First-principles data

| crystal | space group | system | theory | remark | result | experiment |
|---|---|---|---|---|---|---|
| Ti3Se5Te | P3m1 | - | r2SCAN+rVV10 | doubtful: it includes the strain energy of another functional's geometry | enthalpy of formation -1.23 eV/atom | - |
| ordered Al0.25Ga0.75N | P-43m | - | DFT-HSE06 | - | calculated electronic band gap 3.55 eV | Al0.25Ga0.75N (alloy): optical gap 4.2 eV (film, nanostructure, 10 K, approximate absorption edge, waveguide layer in GaN quantum dot heterostructure, photoluminescence excitation) |
| LaCoNi2B | Imma | - | DFT-PBE | - | volume 14.4 Å^3/atom | - |
| ordered Ga0.8Al0.2N | C2/m | - | MACE-MPA-0 (machine-learned potential) | - | wavenumber of the lowest-lying optical phonon at the Brillouin zone centre (negative if imaginary) 114.6 cm^-1 | - |
| RuCrCN | P63mc | - | r2SCAN+rVV10 | - | volume 9.1 Å^3/atom | - |
| AgF | Pm-3m | -2% biaxial strain in the (001) plane | DFT (LDA) | - | volume 12.2 Å^3/atom | unstrained AgF (Fm-3m): volume 14.89 Å³/atom (diffraction) |
| Mg2Co3Ni3C2 | P-4m2 | - | PET-OMat-S (machine-learned potential) | without LO-TO splitting | highest optical phonon frequency at Γ 680 cm^-1 | - |
| HfGeTe4 | Cmc21 | -0.75% biaxial strain in the (010) plane | PET-OMAD-S+D3(BJ) (machine-learned potential) | - | volume 26.0 Å^3/atom | unstrained HfGeTe4 (Cmc21): volume 29.03 Å³/atom (290 K, diffraction) |
| Ba2LaMn2O7 | I4/mmm | - | DFT-r2SCAN | - | magnetization M 0.58 Bohr magnetons per atom | - |
| Co2RhNiP2 | P-62m | - | DFT-PBE | doubtful | electronic DOS in a window of about ±0.4 eV centered on the Fermi energy 0.797 states/eV per atom; spin polarisation near the Fermi level -44.02 % | - |
| Ge2BiSb3Se8 | Cm | - | DFT (LDA) | - | calculated electronic band gap 0.00 eV | - |
| ordered Sn1.5Si1.5N4 | Pm | +2.4% biaxial strain in (010), no Poisson relaxation | DFT-r2SCAN | doubtful | hole conductivity effective mass (directional harmonic mean) 2.004 m0 | - |
| Zn2SSe | R3m | - | DFT-PBE | - | calculated electronic band gap 1.54 eV | - |
| ordered MgS0.25Se0.25Te0.5 | Cm | - | PET-OMAD-S (machine-learned potential) | - | aggregate shear-wave velocity VS 1.929 km s⁻¹; elastic Debye temperature θD 211.7 K | - |
| AuInSn | Amm2 | +2% [001] uniaxial strain, lateral dimensions fixed | PET-OMAD-S (machine-learned potential) | - | total energy per atom referenced to zero strain 2.243 meV/atom; uniaxial normal stress (compression negative) 1.413 GPa | - |
| La4BiSb3 | Pm-3m | -0.75% axial strain in the [001] direction | PBE+D3(BJ) | - | total energy per atom referenced to zero strain 0.733 meV/atom; uniaxial normal stress (compression negative) -1.020 GPa | - |
| ZrSnS4 | P-4m2 | at 1 GPa | DFT-PBEsol | - | a 4.337 Å; cell length c 6.625 Å; ρ 4.507 g cm⁻³; mean nearest-neighbor separation 2.505 Å; shortest Sn–neighbor distance in the first coordination shell 2.538 Å; first-shell Sn bond distance (max.) 2.538 Å | - |
| ordered Ge2.5Si0.5N4 | R-3m | +3% biaxial strain in (0001), no Poisson relaxation | DFT-PBEsol | - | calculated smallest direct gap 1.603 eV | - |
| CdHgSe2 | P3m1 | -1.2% uniaxial strain along [1-100] | optB88-vdW | - | volume 30.5 Å^3/atom | - |
| GeSi2 | Imm2 | - | GFN1-xTB (tight binding) | - | volume 22.7 Å^3/atom | - |
| cubic perovskite CsSnF3 | - | - | GLLB-SC | - | calculated smallest direct gap 3.590 eV | - |
| tetragonal Tl2Ba2CuO6 | - | (100) in-plane biaxial strain of +1.5% | PET-OMAD-S (machine-learned potential) | - | total energy per atom referenced to zero strain 2.950 meV/atom; half-trace of the in-plane stress tensor (compression negative) 1.956 GPa | - |
| RbSn2Sb3O12 | R-3 | - | MACE-MPA-0 (machine-learned potential) | - | elastic stiffness c44 28.24 GPa; Poisson's ratio νH in the Hill approximation 0.205; longitudinal sound speed in the polycrystalline material 3.538 km s⁻¹; aggregate shear-wave velocity VS 2.156 km s⁻¹; elastic Debye temperature θD 273.5 K | - |
| Ta2Mo4CN5 | P3m1 | - | DFT-r2SCAN | - | electronic DOS in a window of about ±0.4 eV centered on the Fermi energy 0.372 states/eV per atom | - |